At the r2SCAN+rVV10 level, Ba2In2Te3 [R-3m] shows a volume of 38.1 Å³/atom.

According to r²SCAN, La3Ni2Cu9 [Immm] has a volume of 16.5 Å³/atom.

According to r²SCAN, InS$_{2}$Y [#166] has a volume of 25.8 Å³/atom.

According to r2SCAN+U, Co$_{2}$MgO$_{14}$Sr$_{6}$W [#85] has a volume of 12.8 Å³/atom.

At the r2SCAN+rVV10 level, Ge$_{5}$KNi$_{5}$Sr$_{2}$ [#38] shows a volume of 19.0 Å³/atom.

At the r²SCAN level, Cd$_{2}$Ni$_{6}$Sn$_{2}$Tl [#166] shows a volume of 16.3 Å³/atom.

At the r2SCAN+rVV10 level, F$_{3}$O$_{4}$SSb [#198] shows a volume of 13.8 Å³/atom.

At the r2SCAN+rVV10 level, BeCrV2B2O12 [C2] shows a volume of 13.4 Å³/atom.

According to r²SCAN, Cu$_{31}$Ga$_{14}$Zn$_{6}$ [#160] has a volume of 12.8 Å³/atom.

At the HSE level, Al$_{2}$MgO$_{4}$ [#74] shows a volume of 9.4 Å³/atom. Experiment gives Al2MgO4 (Fd-3m) a volume of 9.87 Å³/atom (diffraction).

According to r2SCAN+rVV10, GeSSe$_{3}$Sr$_{3}$ [#160] has a volume of 28.7 Å³/atom.

At the r²SCAN level, NiPtPb3 [P-3m1] (no spin) shows a volume of 22.8 Å³/atom.

According to r²SCAN, Zn15Hf16OsO48 [P1] has a volume of 11.6 Å³/atom.

According to r²SCAN, Se$_{4}$SiY$_{5}$ [#87] has a volume of 24.2 Å³/atom.

At the r²SCAN level, Rh$_{3}$Sc$_{4}$Sn [#38] shows a volume of 18.5 Å³/atom.

According to HSEsol, BaO$_{8}$RuS$_{2}$ [#12] has a volume of 13.6 Å³/atom.

At the r2SCAN+rVV10 level, Ac$_{2}$C$_{2}$N [#12] shows a volume of 19.7 Å³/atom.

According to r²SCAN, B$_{2}$KNaO$_{5}$Zn [#2] has a volume of 12.5 Å³/atom.

At the r2SCAN+rVV10 level, PSn [#164] shows a volume of 25.5 Å³/atom.

According to DFT-LDA, Mg6ScHf5N12 [P2/m] has a volume of 10.8 Å³/atom.

According to r²SCAN, BIr$_{3}$La [#160] has a volume of 15.8 Å³/atom.

According to r²SCAN, CsSc$_{2}$SnTe$_{2}$ [#164] has a volume of 32.0 Å³/atom.

At the r2SCAN+rVV10 level, C$_{2}$Lu$_{2}$O$_{7}$ [#84] shows a volume of 14.3 Å³/atom.

At the r²SCAN level, MnO$_{4}$ScTi [#74] shows a volume of 11.8 Å³/atom.